DFT results

Sr<sub>4</sub>PbSe<sub>5</sub> (space group #87) by rev-vdW-DF2 => cell volume per atom 31 A^3/atom
PtAs2 (space group C2/c) by r2SCAN => density ρ 9.504 g/cm^3, nearest-neighbor distance averaged over all atoms 2.428 angstrom, unit-cell parameter a 7.324 angstrom, cell parameter along the b axis 6.158 angstrom, length of lattice vector c 6.171 angstrom, lattice angle β of the conventional cell 120.0 degrees; vs lab value: PtAs2 (sperrylite, Pa-3): density = 10.5 g/cm³ (mineral specific gravity)
Ba2TiTaO6 (space group P4/mmm) by PBEsol => cell volume per atom 13 A^3/atom
Nb<sub>2</sub>Se<sub>3</sub>Te (space group #187) by r2SCAN+rVV10 => cell volume per atom 24 A^3/atom
double perovskite Cs<sub>2</sub>NaInF<sub>6</sub> by r2SCAN => formation energy from the elements -3.0 eV per atom
InAlP<sub>2</sub> (space group #122) by BLYP => calculated VBM–CBM gap 1.3 eV; vs lab value: Al0.5In0.5P (alloy, F-43m): smallest direct gap = 2.61 eV (film, 6e+17 carriers per cm³, p-type cladding layer in laser structure, photoreflectance)
Ni<sub>3</sub>S (space group #63), (001)-plane biaxial strain: +1.5% by PBEsol+DMFT => largest local d moment surviving at long times in the paramagnet 0.226 μB, largest equal-time local magnetic moment of any d shell 1.004 μB, ratio of the quasiparticle effective mass to the band mass 1.844
Ti2AgH2 (space group I4/mmm) by OFR2 => cell volume per atom 11 A^3/atom
gamma-GaSe (space group R3m), +3% shear strain between [11-20] and [1-100] by HSE06+D3 => calculated VBM–CBM gap 1.9 eV; vs lab value: unstrained GaSe (R3m): band gap = 2.01 eV (295 K, photoluminescence peak)
TaNiGa (space group #216) by PBEsol => polycrystalline Poisson's ratio ν (Hill average) 0.274, polycrystalline longitudinal elastic wave velocity v<sub>l</sub> 5.287 km/s, S-wave velocity of the polycrystalline material 2.951 km/s, Debye temperature from elastic constants 394.4 K
LiCu<sub>3</sub> (space group #221), +1.2% [110]/[001] shear strain by PBEsol (remark: without LO-TO splitting) => highest-frequency Γ mode without LO–TO splitting 442 cm-1
NaLi<sub>2</sub>SeCl (space group #107) by SCAN+rVV10 => harmonic mean of the directional hole effective masses 1.049 m_0
HfNbSn (space group #139) by PET-MAD-S 1.6 (machine-learned potential) (remark: without LO-TO splitting) => highest-frequency Γ mode without LO–TO splitting 223 cm-1
B2 CoFe (space group Pm-3m) by LAK => density of states N(E) averaged over approximately E<sub>F</sub> ± 0.2 eV 0.290 states/eV per atom, ⟨v<sub>F</sub>⟩ 7.551 10⁵ m/s, spin polarisation of the electronic states near the Fermi level -12.30 %, max. atomic spin moment m<sub>s</sub> 3.098 μB; vs lab value: ordered moment = 2.8 μB (for Fe, ordered alloy, approximate, neutron diffraction and magnetization)
wurtzite CdSe (space group P63mc) by PBEsol (remark: without LO-TO splitting) => highest-frequency Γ mode without LO–TO splitting 184 cm-1
La<sub>3</sub>Y<sub>3</sub>In<sub>3</sub>Mg<sub>2</sub>Al (space group #44) by PBEsol => density of states N(E) averaged over approximately E<sub>F</sub> ± 0.4 eV 0.700 states/eV per atom, Hill-averaged shear modulus G<sub>H</sub> 29.09 GPa, E<sub>Hill</sub> 73.93 GPa, polycrystalline Poisson's ratio ν (Hill average) 0.271, polycrystalline longitudinal elastic wave velocity v<sub>l</sub> 4.057 km/s, S-wave velocity of the polycrystalline material 2.274 km/s
HfTi<sub>3</sub>Ga<sub>4</sub>Sb<sub>4</sub> (space group #107) by LDA (VWN) => density of states N(E) averaged over approximately E<sub>F</sub> ± 0.4 eV 0.783 states/eV per atom
Cu<sub>6</sub>AlGe (space group #187) by SevenNet-0 (machine-learned potential) (remark: without LO-TO splitting) => highest-frequency Γ mode without LO–TO splitting 273 cm-1
Al<sub>5</sub>P<sub>2</sub>SbAs<sub>2</sub> (space group #5) by evGW@r2SCAN => calculated VBM–CBM gap 2.2 eV
Na3MnH6 (space group R-3), -3.6% biaxial strain in the (11-20) plane, other dimensions held by HSE06 => max. atomic spin moment m<sub>s</sub> 1.705 μB, elastic strain energy 7.903 meV atom⁻¹, half-trace of the in-plane stress tensor (compression negative) -3.365 GPa
IrPdCuGa (space group #216), (001)-plane biaxial strain: -2% by HSE06 => cell volume per atom 13 A^3/atom
TaSe2 (space group R-3m), +3% biaxial strain in the (0001) plane by HSE06+D3(BJ) => density of states N(E) averaged over approximately E<sub>F</sub> ± 0.2 eV 0.484 states/eV per atom, ⟨v<sub>F</sub>⟩ 5.694 10⁵ m/s, elastic strain energy 19.56 meV atom⁻¹, half-trace of the in-plane stress tensor (compression negative) 4.943 GPa
rhombohedral Al4C3 (space group R-3m), +1.8% shear strain between [0001] and [11-20] by PBEsol0 => calculated lowest direct band-gap energy E<sub>dir</sub> 3.567 eV, elastic strain energy 1.332 meV atom⁻¹, shear stress σ<sub>s</sub> 2.110 GPa
gamma-trisilicon tetranitride (space group #227) by PBEsol (remark: without LO-TO splitting) => highest-frequency Γ mode without LO–TO splitting 955 cm-1; vs lab value: Si3N4 (P63/m): highest zone-centre phonon = 1047 cm⁻¹ (Raman)
LaHfAs (space group #129) by PBEsol => electrical resistivity at 300 K 35 μΩ-cm
AgTlS (space group #129) by rev-vdW-DF2 => effective mass of electrons 0.16 m_0
Ba<sub>3</sub>Sc<sub>4</sub>O<sub>9</sub> (space group #148) by GAM => cell volume per atom 15 A^3/atom
PdTe2 (space group P-3m1), -1% uniaxial strain along [11-20] by rev-vdW-DF2 => cell volume per atom 26 A^3/atom; vs lab value: unstrained PdTe2 (P-3m1): volume = 23.90 Å³/atom (113 K, diffraction)
ZrMo2O8 (space group C2/m), +3.38% shear strain between [100] and [010] by HSE06+D3(BJ) => calculated lowest direct band-gap energy E<sub>dir</sub> 4.746 eV, elastic strain energy 2.282 meV atom⁻¹, shear stress σ<sub>s</sub> 1.421 GPa
Ga3AlNP3 (space group Pmm2) by HSE06 => effective mass of electrons 0.21 m_0
GaAl2P3 (space group P3m1) by HSE06 => calculated VBM–CBM gap 2.3 eV
SnGe<sub>2</sub>Si<sub>5</sub> (space group #25), (100)-plane biaxial strain: -1.2% by r2SCAN => unit-cell parameter a 4.002 angstrom, cell parameter along the b axis 3.935 angstrom, length of lattice vector c 11.16 angstrom, density ρ 3.820 g/cm^3, nearest-neighbor distance averaged over all atoms 2.403 angstrom, minimum first-shell coordination distance d<sub>min</sub> of Ge 2.395 angstrom